Computed values

Si₃Sn [P-6m2], +0.5% [0001] uniaxial strain by DFT-r2SCAN → lowest optical-branch frequency at the BZ center (negative for an imaginary mode) 53.07 1/cm, κl,avg (300 K) 44.60 W/(m K), phonon thermal conductivity κph in the plane normal to c at room temperature 54.24 W/(m K), c-axis κ_lat at room temperature 25.32 W/(m K), isotopically pure lattice thermal conductivity κ_pure at room temperature, averaged over x, y and z 49.86 W/(m K)
BaGa₃Pt [I4mm] by DFT-HSE06 → mean atomic volume 22.0 A^3/atom
MoN₃Sc [Ama2], +4.5% equibiaxial strain in (100) by DFT-HSE06 → lowest optical-branch frequency at the BZ center (negative for an imaginary mode) -105.1 1/cm
Ba₂GaIn₂Si₅ [Amm2] by WC (remark: doubtful: it includes the strain energy of another functional's geometry) → formation energy -0.25 eV atom⁻¹
CoB [Pnma], +0.8% biaxial strain in the (001) plane by MACE-MPA-0 (machine-learned potential) → lowest optical-branch frequency at the BZ center (negative for an imaginary mode) 168.0 1/cm
rock-salt GaN [Fm-3m], +2% uniaxial strain along [001] by DFT-r2SCAN → mean atomic volume 9.5 A^3/atom; vs experiment: unstrained GaN (P63mc): volume 11.52 Å³/atom (diffraction)
Mg2Cd3Te5 [I-4m2] by DFT-PBEsol → lowest optical-branch frequency at the BZ center (negative for an imaginary mode) 28.14 1/cm
MgSe₂Te₂Zn₃ [P3m1] by vdW-DF2 → formation energy -0.72 eV atom⁻¹